## orthorhombic calcium hydride
OFR2 results
length of lattice vector a: 5.834 Å
lattice constant b: 3.527 Å
lattice constant c: 6.704 Å
observed: a = 5.925, b = 3.581, c = 6.776 Å (diffraction, on the paper's own axes)

## Ag2CrO4 (Pnma)
BEEF-vdW results
length of lattice vector a: 10.371 Å
lattice constant b: 7.104 Å
lattice constant c: 5.771 Å
observed: a = 10.065, b = 7.013, c = 5.538 Å (powder X-ray diffraction, on the paper's own axes)

## B20 RuGe (No. 198)
r2SCAN+D4 results
length of lattice vector a: 4.840 Å
observed: a = 4.846 Å (FeSi type, x-ray diffraction)

## LiCrGe$_2$O$_6$ (No. 14)
r2SCAN meta-GGA results
length of lattice vector a: 9.547 Å
lattice constant b: 8.738 Å
lattice constant c: 5.349 Å
lattice parameter β: 103.03 deg
observed: a = 9.792, b = 8.715, c = 5.335 Å (monoclinic pyroxene, low-temperature, 2 K, neutron powder diffraction, on the paper's own axes)

## HoRh2 (Fd-3m)
BLYP results
length of lattice vector a: 7.635 Å
observed: a = 7.425 Å (diffraction)

## Dy3Ga5O12 (Ia-3d)
B3LYP results
length of lattice vector a: 12.385 Å
observed: a = 12.306 Å (300 K, diffraction)

## Cs$_3$Bi$_2$I$_6$Cl$_3$ (No. 164)
revPBE+D3 results
length of lattice vector a: 8.302 Å
lattice constant c: 10.026 Å
observed: a = 8.244, c = 10.034 Å (trigonal layered <111> halide perovskite, 300 K, synchrotron powder XRD refinement)

## NbCo$_3$ (No. 186)
r2SCANh results
length of lattice vector a: 4.769 Å
lattice constant c: 15.603 Å

## O'3-sodium nickel oxide (No. 12)
MS2 results
length of lattice vector a: 5.329 Å
lattice constant b: 2.816 Å
lattice constant c: 5.560 Å
lattice parameter β: 110.86 deg
observed: a = 5.321, b = 2.844, c = 5.582 Å (powder diffraction, on the paper's own axes)

## NiPS3 (C2/m)
rev-vdW-DF2 results
length of lattice vector a: 5.793 Å
lattice constant b: 10.037 Å
lattice constant c: 6.528 Å
lattice parameter β: 106.78 deg
observed: a = 5.815, b = 10.087, c = 6.627 Å (monoclinic layered, powder XRD, on the paper's own axes)

## magnesium bromide (No. 164)
rVV10 results
length of lattice vector a: 3.875 Å
lattice constant c: 6.234 Å
observed: a = 3.81, c = 6.26 Å (CdI2 type)

## rhombohedral indium monoselenide
r2SCAN meta-GGA results
length of lattice vector a: 4.043 Å
lattice constant c: 26.097 Å
observed: a = 4.015 Å (rhombohedral)

## MgCu2-type HfMo$_2$
DFT-LDA results
length of lattice vector a: 7.442 Å
observed: a = 7.562 Å (MgCu2 type)

## Ti4Ni2O (Fd-3m)
r2SCAN meta-GGA results
length of lattice vector a: 11.283 Å
observed: a = 11.3 Å (E9_3)

## alpha-CsCl (Pm-3m)
r2SCANh results
length of lattice vector a: 4.136 Å
observed: a = 4.11 Å (CsCl type, 298 K)

## RbAuI$_3$ (No. 12)
vdW-DF-cx results
length of lattice vector a: 13.514 Å
lattice constant b: 7.964 Å
lattice constant c: 8.410 Å
lattice parameter β: 119.74 deg
observed: a = 13.447, b = 7.873, c = 8.767 Å (single crystal, 200 K, single-crystal X-ray diffraction, on the paper's own axes)